Within r2SCAN, LiBeGe (space group F-43m) is found to have a volume of 13.8 Å³/atom. ScRe4Si2 (space group Cmmm) was studied in r2SCAN, where its volume equals 16.0 Å³/atom. Within r2SCAN, VBe<sub>2</sub>N<sub>3</sub> (space group Cc) is found to have a volume of 8.7 Å³/atom. In the lab, Ba(SCN)2 (C2/c) shows a volume of 21.29 Å³/atom (diffraction). Within PBEsol, barium thiocyanate (Ba(SCN)<sub>2</sub>) (space group Pnnm) is found to have a volume of 22.6 Å³/atom. PaLiN<sub>2</sub> (space group R-3m) was studied in rev-vdW-DF2, where its volume equals 12.5 Å³/atom. Within r²SCAN+rVV10, TaCsS<sub>3</sub> (space group Cmc2<sub>1</sub>) is found to have a volume of 27.9 Å³/atom. Measurements on Bi4Te3 (R-3m) find a volume of 34.22 Å³/atom (diffraction). Within optB86b-vdW, pilsenite (Bi<sub>4</sub>Te<sub>3</sub>) (space group R-3m) is found to have a volume of 34.5 Å³/atom. Zn<sub>2</sub>CaAsP (space group P3m1) was studied in r2SCAN, where its volume equals 19.9 Å³/atom. Within HSE06, MgSnN2 (space group R-3m) is found to have a volume of 11.1 Å³/atom. Within r²SCAN+rVV10, BiY<sub>2</sub>As (space group R-3m) is found to have a volume of 27.6 Å³/atom. Within r2SCAN, NiZrP (space group P6<sub>3</sub>/mmc) is found to have a volume of 14.7 Å³/atom. Within r²SCAN+rVV10, ZnSe<sub>6</sub> (space group C2) is found to have a volume of 24.3 Å³/atom. VIrGe (space group Pnma) (no spin) was studied in r2SCAN, where its volume equals 14.4 Å³/atom. Within r²SCAN+rVV10, CsAsH<sub>2</sub> (space group Cmcm) is found to have a volume of 22.9 Å³/atom. Within HSE06, AlSbO4 (space group Pnc2) is found to have a volume of 10.0 Å³/atom. Within r2SCAN, chalcopyrite ZnSiP2 (space group I-42d) is found to have a volume of 18.9 Å³/atom. In the lab, V2LiNaO6 (C2/c) shows a volume of 13.27 Å³/atom (diffraction). V<sub>2</sub>LiNaO<sub>6</sub> (space group C2/c) was studied in r²SCAN+rVV10, where its volume equals 12.2 Å³/atom. Within r2SCAN, ZnOs<sub>2</sub>Ta (space group Fm-3m) is found to have a volume of 14.8 Å³/atom. Pt<sub>2</sub>La<sub>2</sub>I (space group P-6m2) was studied in r²SCANh, where its volume equals 30.4 Å³/atom. Within r2SCAN, SrTiTa2S6 (space group No. 162) is found to have a volume of 22.4 Å³/atom. In experiments on Pb3V2O8 (R-3m), the volume is 16.27 Å³/atom (diffraction). Within r2SCAN, palmierite-type lead(II) orthovanadate is found to have a volume of 14.5 Å³/atom. Li<sub>2</sub>B<sub>2</sub>F<sub>4</sub>H<sub>4</sub> (space group P-4) was studied in r2SCAN, where its volume equals 10.7 Å³/atom. ruthenarsenite (ruthenium monoarsenide) was studied in PBEsol, where its volume equals 14.9 Å³/atom. In<sub>13</sub>N<sub>3</sub> (space group P3m1) was studied in r²SCAN+rVV10, where its volume equals 22.3 Å³/atom. Within r2SCAN, Li5HgBi (space group R3m) is found to have a volume of 18.4 Å³/atom. WZn<sub>3</sub>N<sub>4</sub> (space group P-43m) was studied in r2SCAN, where its volume equals 12.1 Å³/atom. In experiments on Cs2HfF6 (P-3m1), the volume is 19.65 Å³/atom (diffraction). Within r²SCAN+rVV10, Cs2HfF6 (space group P-3m1) is found to have a volume of 18.8 Å³/atom. Experiment gives Tb4N2Se3 (C2/m) a volume of 23.02 Å³/atom (diffraction). Tb4N2Se3 (space group C2/m) was studied in r2SCAN, where its volume equals 23.1 Å³/atom. As measured, SrNiGe (Pnma) has a volume of 22.71 Å³/atom (293 K, diffraction). Within r2SCAN, SrNiGe (space group Pnma) is found to have a volume of 22.5 Å³/atom. CuAs (space group P6<sub>3</sub>/mmc) was studied in r²SCAN+rVV10, where its volume equals 15.6 Å³/atom. Within PBEsol, Zn<sub>2</sub>AuSc (space group F-43m) is found to have a volume of 16.2 Å³/atom. In experiments on Ga4Yb (I4/mmm), the volume is 20.07 Å³/atom (diffraction). Within r2SCAN, Ga<sub>4</sub>Yb (space group I4/mmm) is found to have a volume of 19.4 Å³/atom.